compound & space group & system & functional & remark & heat of formation [eV per atom] & measured \\
\hline
cubic SrTiO$_3$ & Pm$\bar{3}$m & Pmmm initial structure & MACE-MPA-0 (machine-learned potential) & - & -3.30 & formation enthalpy = -1672.4 kJ/mol, or -3.4666 eV/atom (298 K) \\
isoferroplatinum (FePt$_3$) & - & - & PET-OMat-S (machine-learned potential) & not the ground state & -0.21 & formation enthalpy = -82.78 kJ/mol, or -0.2145 eV/atom (high-temperature direct synthesis calorimetry) \\
InPO$_4$ & Pnma & - & rSCAN & doubtful: it includes the strain energy of another functional's geometry & -2.31 & - \\
platinum manganese oxide (PtMnO$_4$) & Cmmm & - & GGA-PBE & - & -1.05 & - \\
vanadium zirconium selenide (VZrSe$_4$) & P$\bar{6}$m2 & - & rev-vdW-DF2 & - & -0.91 & - \\
RuCoNiSi6 & Imm2 & - & AM05 & doubtful: it includes the strain energy of another functional's geometry & -0.50 & - \\
Al$_4$As$_3$P & P3m1 & - & AM05 & - & -0.42 & - \\
Sr2WReO6 & Fm-3m & - & GGA-PBEsol & - & -2.32 & - \\
Ru$_3$Ga intermetallic & Fm$\bar{3}$m & - & DFT-LDA & doubtful: it includes the strain energy of another functional's geometry & 0.15 & - \\
TaNbCN & P4/mmm & - & GGA-PBEsol & doubtful: it includes the strain energy of another functional's geometry & -0.89 & - \\
CaSrO4 & I422 & - & GGA-PBEsol & - & -1.87 & - \\
yttrium gallium aluminum oxide (YGaAl$_2$O$_6$) & R32 & - & GGA-PBE & - & -2.72 & - \\
lithium silver oxide (LiAg$_3$O$_2$) & R$\bar{3}$m & - & GGA-PBE & - & -0.53 & - \\
AgCu$_2$Sn intermetallic & P$\bar{6}$m2 & - & DFT-LDA & - & 0.18 & - \\
lanthanum cobalt gallium oxide (La$_2$CoGaO$_6$) & R$\bar{3}$ & - & PBE+U & - & -2.85 & - \\
MgZnO2 & Pmn21 & - & r2SCAN+rVV10 & doubtful: it includes the strain energy of another functional's geometry & -2.25 & - \\
indium phosphide (In$_7$P) & P$\bar{6}$m2 & - & GGA-PBEsol & - & 0.11 & - \\
thallium indium antimonide (TlInSb$_2$) & P4/mmm & - & MACE-MPA-0 (machine-learned potential) & - & 0.06 & - \\
Ga2SeS & P-6m2 & - & PBE+D3(BJ) & - & -0.64 & - \\
Mg$_3$CdGe$_2$Si$_2$N$_8$ & P1 & - & PET-OMat-S (machine-learned potential) & - & -0.76 & - \\
Cd$_4$SSe$_2$Te & P4mm & - & rev-vdW-DF2 & - & -0.43 & - \\
beta-NbRu & - & - & SevenNet-0 (machine-learned potential) & - & -0.19 & - \\
Ga$_2$TeSe & R3m & - & PET-OMat-S+D3(BJ) (machine-learned potential) & - & -0.41 & - \\
Ga2AlAs3 & P3m1 & - & PET-OMAD-S (machine-learned potential) & - & -0.35 & - \\